Simulation summary

Calculations on Hf$_2$CrMn$_3$ (R$\bar{3}$m) with TM (remark: doubtful) yield a D(E) averaged from about 0.4 eV below to about 0.4 eV above E$_F$ of 0.842 states/eV per atom, an electron spin polarization in an energy window around E$_F$ of 23.44 % and a largest local magnetic moment (spin contribution) of 1.281 μB.
Calculations on a neutral Y vacancy in a sheet of YHBrI (36-atom cell) with PBEsol yield a cell spin magnetic moment of 3 μB.
Calculations on the V$_{\mathrm{Ge}}^{0}$ defect (site 2 of 4) in ordered Sn$_{0.0625}$Si$_{0.4375}$Ge$_{0.5}$ (P3m1) (32-atom simulation cell, with respect to the elemental phases) with r²SCAN yield an E$_f$ of 3.61 eV.
With PBEsol, we obtain for ordered Mo$_{0.5}$W$_{0.5}$Pt$_2$ (Pmmn) a D(E) averaged from about 0.4 eV below to about 0.4 eV above E$_F$ of 0.543 states/eV per atom.
Measurements on W (Im-3m) find a volume of 15.85 Å³/atom (diffraction). With r2SCAN+D3(BJ)-ATM+SOC, we obtain for tungsten (W) a volume of 15.8 Å3/atom.
Calculations on InGa$_2$AlP$_4$ (Amm2) with r²SCAN yield a cell parameter a of 3.932 Å, a b of 7.871 Å and a c lattice constant of 22.30 Å.
Calculations on YRh$_2$As$_2$ (100) (P4/nmm) (thickness t = 6.2 Å) with HSE06 yield a D(E) averaged from about 0.2 eV below to about 0.2 eV above E$_F$ of 0.444 states/eV per atom.
With LDA, we obtain for the Al$_{\mathrm{Sn}}$ defect (site 1 of 2) in Mn$_2$FeSn$_3$ (Cmmm) (site fraction 1/18) a D(E) averaged from about 0.4 eV below to about 0.4 eV above E$_F$ of 0.665 states/eV per atom, an electron spin polarization in an energy window around E$_F$ of -29.32 %, a cell spin magnetic moment of 37.5 μB and a largest local magnetic moment (spin contribution) of 2.388 μB.
With HSE06, we obtain for Ni$_3$Sn$_2$ (10$\bar{1}$1) (R$\bar{3}$m) (thickness t = 4.4 Å) a theoretical band gap of 0.00 eV.
With r2SCAN+SOC, we obtain for the Zr$_{\mathrm{Ir}}^{0}$ defect (site 1 of 2) in ZrTaIr$_6$ (P4/mmm) (32-atom simulation cell, with respect to the elemental phases) (remark: doubtful: it includes the strain energy of another functional's geometry) an E$_f$ of 1.01 eV.
With HSE06, we obtain for the V$_{\mathrm{Co}}^{0}$ defect (site 1 of 2) in G-phase Ti$_6$Co$_7$Al$_{16}$ (29-atom simulation cell, with respect to the elemental phases) (remark: doubtful: it includes the strain energy of another functional's geometry) an E$_f$ of 0.55 eV.
With PBEsol+DMFT, we obtain for Fe$_3$GaSi$_2$ (P6/mmm) a maximum PM-phase persistent d-shell moment of 1.061 μB and an instantaneous d-shell moment (maximum over sites) of 1.927 μB.
With PBEsol, we obtain for a neutral vanadium antisite on the Ti site in Ta$_3$TiVC$_5$ (R3m) (40-atom simulation cell, with respect to the elemental phases) an E$_f$ of 1.19 eV.
Calculations on RbLiCuAs (P2$_1$/m) with PBEsol yield a formation enthalpy of -0.38 eV/atom.
With vdW-DF2, we obtain for VMo$_2$ (Cmcm) a volume of 15.8 Å3/atom.
With r2SCAN+D3(BJ)+SOC, we obtain for the Te$_{\mathrm{As}}$ defect in ZnIn$_2$SnAs$_4$ (I$\bar{4}$2m) (site fraction 1/16) (remark: doubtful) a ΔE$_{sub}$ of 0.59 eV.
With MS0, we obtain for the Sn$_{\mathrm{Ga}}$ defect in CsGaSe$_2$ (C2/c) (site fraction 1/8) (remark: doubtful: it includes the strain energy of another functional's geometry) a ΔE$_{sub}$ of 1.60 eV.
With HSE12+SOC, we obtain for IrRhGe$_4$ (110) (I4$_1$/amd) (thickness t = 6.2 Å) a theoretical band gap of 0.00 eV.
Calculations on MgPd$_5$Al$_4$ (110) (P4/mmm) (thickness t = 4.3 Å) with HSEsol (remark: doubtful) yield a D(E) averaged from about 0.2 eV below to about 0.2 eV above E$_F$ of 0.352 states/eV per atom.
Calculations on Ca$_3$Ag$_2$Ge$_4$ (C2/m) with PBEsol yield a D(E) averaged from about 0.2 eV below to about 0.2 eV above E$_F$ of 0.387 states/eV per atom.
Calculations on FeSi-type PdAl (110) (thickness t = 3.4 Å) with MEAM (force field) yield a surface energy γ of 1.22 J m-2.
Calculations on the Mn$_{\mathrm{Ge}}$ defect in hafnium germanate (HfGeO$_4$) (I4$_1$/a) (site fraction 1/4) with PBEsol yield a cell spin magnetic moment of 3 μB and a largest local magnetic moment (spin contribution) of 2.402 μB.
Calculations on Os substituting for Ru in PdRuF6 (R-3) (1 in 4) with PBEsol yield a largest local magnetic moment (spin contribution) of 1.239 μB.
With r²SCAN, we obtain for the Ru$_{\mathrm{Fe}}$ defect (next to 8 Fe) in D03 triiron aluminide (site fraction 1/24) a ΔE$_{sub}$ of 0.21 eV.
With r²SCAN, we obtain for the W$_{\mathrm{Nb}}$ defect (site 2 of 2) in Ti$_5$Nb$_3$CN$_7$ (Cm) (site fraction 1/6) a cell parameter a of 6.063 Å, a b of 8.632 Å, a c lattice constant of 6.119 Å, an average distance from the impurity site to the 6 nearest atoms of 2.169 Å and a relative change in volume per atom of -0.439 %.
With HSE06, we obtain for Cu$_4$ZnCdPb$_2$Te$_8$ (Amm2) (remark: doubtful: it includes the strain energy of another functional's geometry) an energy relative to the composition-weighted average of Cu$_2$CdPbTe$_4$ and Cu$_2$ZnPbTe$_4$ in their I$\bar{4}$2m forms of 4.034 meV atom⁻¹.
With PET-OMAD-S (machine-learned potential), we obtain for Y$_2$Cu$_4$AlGa$_3$ (Amm2) a formation enthalpy of -0.44 eV/atom.
With r2SCANh, we obtain for Ca$_2$MgPAs (Cmc2$_1$) a theoretical widest DOS gap near the Fermi level E$_F$ of 2.181 eV and a theoretical electronic gap between occupied and empty levels of 2.181 eV.
Calculations on a neutral Ba-site vacancy (V_Ba) in BaMnP2Rh (I-4m2) (25-atom cell) with PBEsol+DMFT yield a maximum PM-phase persistent d-shell moment of 0.833 μB and an instantaneous d-shell moment (maximum over sites) of 2.137 μB.
Calculations on the (100) surface of RbSrSb (P4/nmm) (11.2 Å film) with TASK yield a theoretical smallest direct gap of 2.504 eV.
Calculations on CaTlI$_3$ (P2$_1$/m) with rVV10 yield a hole effective mass (harmonic mean over directions) of 0.710 m_e.
Calculations on HfPd$_3$Te$_7$Se (P3m1) with PBEsol yield a D(E) averaged from about 0.4 eV below to about 0.4 eV above E$_F$ of 0.437 states/eV per atom.